{"compound": "defect chalcopyrite cadmium selenogallate", "space_group": "I-4, no. 82", "method": "DFT (PBE)", "G_VRH [GPa]": 18.62, "modulus of elasticity (Hill average) [GPa]": 46.71, "stiffness matrix element C11 [GPa]": 47.33, "stiffness matrix element C12 [GPa]": 20.21, "stiffness matrix element C13 [GPa]": 25.81, "stiffness matrix element C33 [GPa]": 47.75}
{"compound": "Si4SnGe3", "space_group": "Fmm2, no. 42", "method": "PET-OMat-S (machine-learned potential)", "G_VRH [GPa]": 44.89, "modulus of elasticity (Hill average) [GPa]": 110.0, "energy of mixing ΔE_mix (reference states: SiGe and SiSn, both in space group Pmma) [meV per atom]": 7.922}
{"compound": "rock-salt potassium hydride", "method": "PBEsol+D3", "G_VRH [GPa]": 10.88, "modulus of elasticity (Hill average) [GPa]": 26.05, "stiffness matrix element C11 [GPa]": 32.40, "stiffness matrix element C12 [GPa]": 5.27, "stiffness matrix element C44 [GPa]": 9.39, "VRH Poisson's ratio": 0.197}
{"compound": "BaSrTiHfO6", "space_group": "I-4", "method": "MACE-MPA-0 (machine-learned potential)", "G_VRH [GPa]": 94.18, "modulus of elasticity (Hill average) [GPa]": 236.3, "maximum zone-centre vibrational frequency of the computational cell [1/cm]": 776.6, "VRH Poisson's ratio": 0.254, "polycrystalline P-wave velocity [km/s]": 6.533, "polycrystalline transverse sound velocity [km/s]": 3.750}
{"compound": "Y2Re4SiGeC2", "space_group": "Amm2, no. 38", "method": "PET-MAD-S 1.6 (machine-learned potential)", "G_VRH [GPa]": 73.68, "modulus of elasticity (Hill average) [GPa]": 195.5, "maximum zone-centre vibrational frequency of the computational cell [1/cm]": 777.0, "VRH Poisson's ratio": 0.327, "polycrystalline P-wave velocity [km/s]": 5.083, "polycrystalline transverse sound velocity [km/s]": 2.580}
{"compound": "ScSbSe2Te", "space_group": "R3m, no. 160", "method": "PBE+D3(BJ)", "G_VRH [GPa]": 26.47, "modulus of elasticity (Hill average) [GPa]": 65.30, "stiffness matrix element C11 [GPa]": 85.80, "stiffness matrix element C12 [GPa]": 24.16, "stiffness matrix element C13 [GPa]": 22.93}
{"compound": "In2Al5AsSb4P2", "space_group": "Cm, no. 8", "method": "PET-MAD-S 1.6 (machine-learned potential)", "G_VRH [GPa]": 30.49, "modulus of elasticity (Hill average) [GPa]": 77.62, "maximum zone-centre vibrational frequency of the computational cell [1/cm]": 397.8, "energy of mixing ΔE_mix (reference states: In2Al5AsSb6 and In2Al5AsP6, both in space group P1) [meV per atom]": 42.83, "VRH Poisson's ratio": 0.273, "Vickers hardness (empirical model) [GPa]": 4.605}
{"compound": "Na2TaNbO6", "space_group": "R3", "method": "MACE-MPA-0+D3(BJ) (machine-learned potential)", "G_VRH [GPa]": 64.61, "modulus of elasticity (Hill average) [GPa]": 165.5, "stiffness matrix element C11 [GPa]": 232.4, "stiffness matrix element C12 [GPa]": 82.01, "stiffness matrix element C13 [GPa]": 76.93, "stiffness matrix element C33 [GPa]": 199.0}
{"compound": "Sn3S4Se2", "space_group": "Cm, no. 8", "method": "PET-OMAD-S+D3(BJ) (machine-learned potential)", "G_VRH [GPa]": 23.72, "modulus of elasticity (Hill average) [GPa]": 60.12, "VRH Poisson's ratio": 0.267}
{"compound": "SnSi7Ge8", "space_group": "F-43m, no. 216", "method": "DFT (LDA)", "G_VRH [GPa]": 54.35, "modulus of elasticity (Hill average) [GPa]": 132.9, "stiffness matrix element C11 [GPa]": 133.8, "stiffness matrix element C12 [GPa]": 52.83, "stiffness matrix element C44 [GPa]": 66.20, "VRH Poisson's ratio": 0.223}
{"compound": "SnPbGe2", "space_group": "Pm", "method": "PET-MAD-S 1.6 (machine-learned potential)", "G_VRH [GPa]": 21.97, "modulus of elasticity (Hill average) [GPa]": 57.00, "maximum zone-centre vibrational frequency of the computational cell [1/cm]": 240.4, "VRH Poisson's ratio": 0.297, "polycrystalline P-wave velocity [km/s]": 3.442, "polycrystalline transverse sound velocity [km/s]": 1.850}
{"compound": "CoOs5", "space_group": "R32", "method": "PET-OMat-S (machine-learned potential)", "G_VRH [GPa]": 193.9, "modulus of elasticity (Hill average) [GPa]": 490.0, "maximum zone-centre vibrational frequency of the computational cell [1/cm]": 222.2, "ΔE_mix vs. P63/mmc Os and P63/mmc Co [meV per atom]": 47.59, "VRH Poisson's ratio": 0.264, "polycrystalline P-wave velocity [km/s]": 5.458}
{"compound": "Nb2AsP", "space_group": "Pmm2, no. 25", "method": "PET-OMAD-S (machine-learned potential)", "G_VRH [GPa]": 83.85, "modulus of elasticity (Hill average) [GPa]": 215.4, "VRH Poisson's ratio": 0.284, "polycrystalline P-wave velocity [km/s]": 6.138, "polycrystalline transverse sound velocity [km/s]": 3.369, "ΘD (elastic) [K]": 440.2}
{"compound": "In4Se3S", "space_group": "P3m1", "method": "PET-OMat-S+D3(BJ) (machine-learned potential)", "G_VRH [GPa]": 11.46, "modulus of elasticity (Hill average) [GPa]": 30.16, "stiffness matrix element C11 [GPa]": 60.17, "stiffness matrix element C12 [GPa]": 20.72, "stiffness matrix element C13 [GPa]": 13.11, "stiffness matrix element C33 [GPa]": 38.90}
{"compound": "CoPt2Ni", "space_group": "Pmmm, no. 47", "method": "EAM (force field)", "G_VRH [GPa]": 60.91, "modulus of elasticity (Hill average) [GPa]": 167.5, "VRH Poisson's ratio": 0.375, "polycrystalline P-wave velocity [km/s]": 4.294, "polycrystalline transverse sound velocity [km/s]": 1.919, "ΘD (elastic) [K]": 275.9}
{"compound": "Hf2Zr4C3N3", "space_group": "C2/m, no. 12", "method": "MACE-MPA-0 (machine-learned potential)", "G_VRH [GPa]": 145.9, "modulus of elasticity (Hill average) [GPa]": 364.0, "maximum zone-centre vibrational frequency of the computational cell [1/cm]": 664.2, "energy of mixing ΔE_mix (reference states: Zr2CN and Hf2CN, both in space group C2/m) [meV per atom]": 7.484}
{"compound": "PtIr3Ge2Si2", "space_group": "Pm, no. 6", "method": "MACE-MPA-0 (machine-learned potential)", "G_VRH [GPa]": 80.46, "modulus of elasticity (Hill average) [GPa]": 212.3, "maximum zone-centre vibrational frequency of the computational cell [1/cm]": 376.2, "VRH Poisson's ratio": 0.319, "polycrystalline P-wave velocity [km/s]": 4.801, "polycrystalline transverse sound velocity [km/s]": 2.474}
{"compound": "NiCuAl", "space_group": "P3m1, no. 156", "method": "PET-OMat-S (machine-learned potential)", "G_VRH [GPa]": 52.13, "modulus of elasticity (Hill average) [GPa]": 138.4, "stiffness matrix element C11 [GPa]": 200.2, "stiffness matrix element C12 [GPa]": 98.80, "stiffness matrix element C13 [GPa]": 83.28, "stiffness matrix element C33 [GPa]": 278.4}
{"compound": "Pb4S2SeTe", "space_group": "P2/m", "method": "DFT (PBE)", "G_VRH [GPa]": 26.96, "modulus of elasticity (Hill average) [GPa]": 67.88, "VRH Poisson's ratio": 0.259, "polycrystalline P-wave velocity [km/s]": 3.292, "polycrystalline transverse sound velocity [km/s]": 1.877, "ΘD (elastic) [K]": 200.3}
{"compound": "Mg2GeSiN4", "space_group": "P2_1, no. 4", "method": "PET-OMat-S (machine-learned potential)", "G_VRH [GPa]": 95.68, "modulus of elasticity (Hill average) [GPa]": 238.4, "maximum zone-centre vibrational frequency of the computational cell [1/cm]": 878.7, "VRH Poisson's ratio": 0.246, "polycrystalline P-wave velocity [km/s]": 8.733, "polycrystalline transverse sound velocity [km/s]": 5.068}
{"compound": "L12 AgAu3", "space_group": "Pm-3m, no. 221", "method": "EAM (force field)", "G_VRH [GPa]": 32.22, "modulus of elasticity (Hill average) [GPa]": 90.43, "ΔE_mix vs. Fm-3m Ag and Fm-3m Au [meV per atom]": -3.974}
{"compound": "Si7GeC3Sn3", "space_group": "Cm, no. 8", "method": "PET-MAD-S 1.6 (machine-learned potential)", "G_VRH [GPa]": 50.46, "modulus of elasticity (Hill average) [GPa]": 127.1, "maximum zone-centre vibrational frequency of the computational cell [1/cm]": 792.4, "VRH Poisson's ratio": 0.259, "polycrystalline P-wave velocity [km/s]": 5.984, "polycrystalline transverse sound velocity [km/s]": 3.411}
{"compound": "Mg6SeSTe4", "space_group": "C2/m", "method": "PET-MAD-S 1.6 (machine-learned potential)", "G_VRH [GPa]": 35.40, "modulus of elasticity (Hill average) [GPa]": 86.48, "maximum zone-centre vibrational frequency of the computational cell [1/cm]": 303.8, "VRH Poisson's ratio": 0.222, "polycrystalline P-wave velocity [km/s]": 4.716, "polycrystalline transverse sound velocity [km/s]": 2.821}
{"compound": "B6P5N", "space_group": "P31m, no. 157", "method": "MACE-MPA-0 (machine-learned potential)", "G_VRH [GPa]": 96.45, "modulus of elasticity (Hill average) [GPa]": 239.6, "maximum zone-centre vibrational frequency of the computational cell [1/cm]": 557.9, "energy of mixing ΔE_mix (reference states: BN and BP, both in space group P63mc) [meV per atom]": 211.5, "VRH Poisson's ratio": 0.242, "Vickers hardness (empirical model) [GPa]": 14.56}
{"compound": "Na4MoWO8", "space_group": "F-43m", "method": "PET-MAD-S 1.6 (machine-learned potential)", "G_VRH [GPa]": 31.52, "modulus of elasticity (Hill average) [GPa]": 80.14, "maximum zone-centre vibrational frequency of the computational cell [1/cm]": 918.0, "VRH Poisson's ratio": 0.271, "polycrystalline P-wave velocity [km/s]": 4.744, "polycrystalline transverse sound velocity [km/s]": 2.658}
{"compound": "Sc2InGa2N5", "space_group": "Cm, no. 8", "method": "PET-OMAD-S+D3(BJ) (machine-learned potential)", "G_VRH [GPa]": 112.5, "modulus of elasticity (Hill average) [GPa]": 283.4, "maximum zone-centre vibrational frequency of the computational cell [1/cm]": 636.9, "VRH Poisson's ratio": 0.260, "polycrystalline P-wave velocity [km/s]": 7.301, "polycrystalline transverse sound velocity [km/s]": 4.160}
{"compound": "NaAlSSe", "space_group": "R3m, no. 160", "method": "PET-OMAD-S (machine-learned potential)", "G_VRH [GPa]": 32.92, "modulus of elasticity (Hill average) [GPa]": 82.10, "stiffness matrix element C11 [GPa]": 118.4, "stiffness matrix element C12 [GPa]": 38.63, "stiffness matrix element C13 [GPa]": 23.82, "stiffness matrix element C33 [GPa]": 86.70}
{"compound": "HgZn3S2Se2", "space_group": "Amm2", "method": "DFT (PBEsol)", "G_VRH [GPa]": 24.90, "modulus of elasticity (Hill average) [GPa]": 66.42}
{"compound": "In6AsP2Sb3", "space_group": "P31m, no. 157", "method": "DFT (r2SCAN)", "remark": "doubtful: the k-mesh, or the interpolation on it, may be too coarse", "G_VRH [GPa]": 22.02, "modulus of elasticity (Hill average) [GPa]": 57.79, "VRH Poisson's ratio": 0.312, "Vickers hardness (empirical model) [GPa]": 3.325, "polycrystalline P-wave velocity [km/s]": 3.881, "polycrystalline transverse sound velocity [km/s]": 2.029}
{"compound": "antiferrodistortive strontium titanium oxide", "method": "DFT (r2SCAN)", "G_VRH [GPa]": 101.8, "modulus of elasticity (Hill average) [GPa]": 258.4, "stiffness matrix element C11 [GPa]": 333.8, "stiffness matrix element C12 [GPa]": 90.59, "stiffness matrix element C13 [GPa]": 121.6, "stiffness matrix element C33 [GPa]": 344.1, "experiment": "SrTiO3 (Pm-3m): Young's modulus = 267 GPa; SrTiO3 (perovskite, Pm-3m): shear modulus = 116.78 GPa (298 K, Hill average of single-crystal elastic constants, ultrasonic pulse)"}
{"compound": "PbSnI6", "space_group": "R3", "method": "MACE-MPA-0+D3(BJ) (machine-learned potential)", "G_VRH [GPa]": 4.68, "modulus of elasticity (Hill average) [GPa]": 12.43, "stiffness matrix element C11 [GPa]": 18.93, "stiffness matrix element C12 [GPa]": 7.87, "stiffness matrix element C13 [GPa]": 8.76, "stiffness matrix element C33 [GPa]": 19.08}
{"compound": "diamond cubic elemental silicon", "space_group": "Fd-3m, no. 227", "method": "revPBE", "G_VRH [GPa]": 61.92, "modulus of elasticity (Hill average) [GPa]": 149.8, "stiffness matrix element C11 [GPa]": 149.9, "stiffness matrix element C12 [GPa]": 53.84, "stiffness matrix element C44 [GPa]": 73.40, "VRH Poisson's ratio": 0.209, "experiment": "shear modulus = 63.7 GPa (300 K), Young's modulus = 170 GPa, C11 = 166 GPa (diamond, ultrasonic wave propagation), C12 = 63.9 GPa (diamond, 300 K), C44 = 79.56 GPa (cubic, single crystal), Poisson's ratio = 0.28 (298 K)"}